Calculated properties

Calculations on Y2O2BrCl (space group P4mm) with HSE06+D3 yield a magnetization M of 0.00 μB per atom. With r2SCAN, we obtain for PbNbS2 (space group P3m1) a formation enthalpy of -1.01 eV per atom. With r2SCAN, we obtain for NaInF4 (space group I41/amd) a cell volume per atom of 11.9 Å^3/atom. With r2SCAN+rVV10, we obtain for Ca3La8N9H2 (space group R3m) a cell volume per atom of 17.9 Å^3/atom. Calculations on Cs6LaSc(AsO4)4 (space group P2/c) with r2SCAN yield a cell volume per atom of 19.1 Å^3/atom. With r2SCAN+rVV10, we obtain for the (0001) GaAlPS surface (space group P-3m1) an E_vac − E_VBM (slab's XC functional) of 4.84 eV and an EA (slab functional) of 3.47 eV. Calculations on the (101) AcAlSi surface (space group Imma) with r2SCAN yield a work function of 2.26 eV. Calculations on Sr8PN3I4 (space group R-3m) with r2SCAN yield a cell volume per atom of 29.0 Å^3/atom. With r2SCAN, we obtain for SrBeS2 (space group I-42d) an incompressibility of 60 GPa. Calculations on Pd3Sn/Rh(111) at +1.5% strain, 170 °C with RPBE adsorption energies and vibrations in a desorption rate by detailed balance yield a T_des of 288 K. With r2SCAN, we obtain for V2Si2O9 (space group C2/c) a magnetization M of 0.00 μB per atom. Calculations on BaY2Ga6 (space group P6/mmm) with PBE yield a cell volume per atom of 23.6 Å^3/atom. With HSE06+D3, we obtain for CdCl2 (space group R-3m) a formation enthalpy of -1.30 eV per atom. When it is measured, the formation enthalpy is -391.5 kJ/mol (C19, 298.15 K). With PBE, we obtain for Ir2Be (space group I4/mmm) a cell volume per atom of 12.2 Å^3/atom. Calculations on the (311) rock-salt ZnS surface (space group Fm-3m) (another cut) with PBE (remark: perhaps lowered by a distortion) yield a surface formation energy of 0.41 J/m^2. With r2SCAN, we obtain for CsSbF6 (space group R-3) a self-trapping energy E_ST of a hole of 1.59 eV and a position of the hole polaron level relative to the valence band edge of 4.31 eV. Calculations on ThZrSb (space group I4/mmm) with r2SCAN+rVV10 yield a magnetization M of 0.00 μB per atom. With r2SCAN, we obtain for the (10-10) surface of MgAu9 (space group P-3m1) a surface formation energy of 0.92 J/m^2. With r2SCAN+rVV10, we obtain for the (001) LiGaI2 surface (space group P21/m) a surface formation energy of 0.07 J/m^2. Calculations on LiBaAs (space group P-6m2) with r2SCAN+rVV10 yield a cell volume per atom of 26.8 Å^3/atom. Calculations on Si:Ga ([Ga] = 10^20.62 cm⁻³) grown at 900 °C with VASP (PBEsol with hybrid band edges) (remark: in holes, at the solubility limit) yield a log10 of the doping limit in cm⁻³ of 19.47. With HSE06, we obtain for GaAlO3 (space group R3c) a computed E_g of 5.88 eV. Experimentally, GaAlO3 (alloy, R-3c) has a band gap of 6.45 eV (film, XPS energy-loss onset). With r2SCAN, we obtain for Ni2GaBi2 (space group P-3m1) a computed E_g of 0.00 eV. With our DFT code (PBEsol), we obtain for GaN: the GaN(10−10) surface with 4 Mg added and 3 Ga removed, structure 0d5cb4 an energy relative to the starting structure of -0.66 eV.